* ordered Mg₀.₅Zn₀.₅O (Pmn2₁): PBE0@PBE calculated Eg (direct) 4.303 eV [experimental value: Mg0.5Zn0.5O (alloy, P63mc): band gap 4.5 eV (film)]